First-principles data

At the PET-OMat-S (machine-learned potential) level, ordered Mg0.25Zn0.75O (P3m1) (biaxially strained by -1.2% in the (11-20) plane) shows a lowest optical phonon at the zone centre (negative if imaginary) of 73.30 cm⁻¹.
According to PBEsol, RhCo (R-3m) (at a pressure of 4.5 GPa) has a volume of 12.1 Å³/atom.
At the PBEsol level, TiTa (Cmmm) (-1.6% strain applied along the [100] axis) (remark: without LO-TO splitting) shows a highest zone-center phonon of 168 cm-1.
At the WC level, wurtzite AlN (P63mc) (remark: doubtful: it includes the strain energy of another functional's geometry) shows a formation energy of -1.68 eV/atom. When it is measured, the formation enthalpy is -318 kJ/mol, or -1.65 eV/atom (hexagonal, 298.15 K).
According to MACE-MPA-0 (machine-learned potential), PdSi (P213) (on the lattice of CoSi) has a shear modulus (Hill average) of 155.3 GPa, a Young's modulus (Hill average) of 425.8 GPa, an elastic constant C11 of 768.6 GPa, an elastic constant C12 of 442.2 GPa and an elastic constant C44 of 150.2 GPa.
At the PBE level, an atomically thin sheet of Hf2TiS6 (-0.75% in-plane biaxial strain) shows an energy relative to the unstrained cell of 1.289 meV/atom and a mean in-plane stress, positive in tension of -0.774 N/m.
At the PBEsol level, O3-type NaCrS2 shows a hole mass (harmonic mean over directions) of 2.048 m_e and a largest spin moment on one atom of 2.890 μB. Experimentally, NaCrS2 (R-3m) has an ordered moment of 3 μB (O3-type layered, rhombohedral, for Cr, quoted experimental value).
According to PET-OMat-S (machine-learned potential), ordered GaTe0.5Se0.5 (R-3m) (biaxially strained by +2% in the (11-20) plane) has an energy relative to the unstrained cell of 3.660 meV/atom and a mean in-plane stress, positive in tension of 1.253 GPa.
According to PBEsol, BiCrO3 (R32) has an elastic constant C44 of 50.74 GPa and a largest spin moment on one atom of 2.385 μB. In experiments on BiCrO3 (monoclinic distorted perovskite, C2/c), the ordered moment is 2.55 μB (powder, for Cr, neutron diffraction).
According to rev-vdW-DF2, NiAl3 (R-3m) (+1.5% biaxial strain in the (0001) plane) has a density of states within about 0.2 eV of the Fermi level of 0.320 states/eV per atom.
According to PBE, InGa2N3 (I-4m2) has an electron effective mass of 0.07 m_e.
According to PBEsol, SnS (Pnma) has a longest distance from S to its first shell of neighbours of 2.677 Å.
At the LDA level, Ag4Rh2HgSi (R3m) shows a formation energy of 0.00 eV/atom.
According to HSE06, AlInO3 (R3c) has a calculated smallest direct gap of 4.087 eV.
According to PET-OMat-S (machine-learned potential), HfZrCN (Pm) has a volume of 12.4 Å³/atom.
According to PET-OMat-S+D3(BJ) (machine-learned potential), Ga4TeSe3 (P3m1) (+0.8% biaxial strain in the (0001) plane) has a volume of 26.0 Å³/atom.
According to EAM (force field), L10 AuCu (P4/mmm) (+1% biaxial strain in the (001) plane) has a lowest optical phonon at the zone centre (negative if imaginary) of 149.3 cm⁻¹.
At the PBEsol level, orthorhombic InS shows a longest distance from In to its first shell of neighbours of 2.772 Å.
At the PBE level, Ag2In (P63/mmc) shows a volume of 19.8 Å³/atom.
According to revTPSS, LuPb2NbO6 (P4/mmm) (remark: doubtful: it includes the strain energy of another functional's geometry) has a formation energy of -2.17 eV/atom.
At the PBEsol level, SbBN2 (P3m1) (on the lattice of AlBN2) shows a density of states within about 0.2 eV of the Fermi level of 0.187 states/eV per atom and a mean Fermi velocity of 4.415 10⁵ m/s.
At the WC level, ordered Hf0.75Zr0.25O2 (Pmm2) shows a calculated smallest direct gap of 4.440 eV.
At the PW91 level, an atomically thin sheet of ScFeCl6 (-1% in-plane biaxial strain) (remark: doubtful) shows an electron effective mass of 3.14 m_e.
At the rigid-ion Morse (force field) level, Mg2Zn3O5 (R3m) (-1.5% biaxial strain in the (11-20) plane) shows an energy relative to the unstrained cell of 3.337 meV/atom and a mean in-plane stress, positive in tension of -2.961 GPa.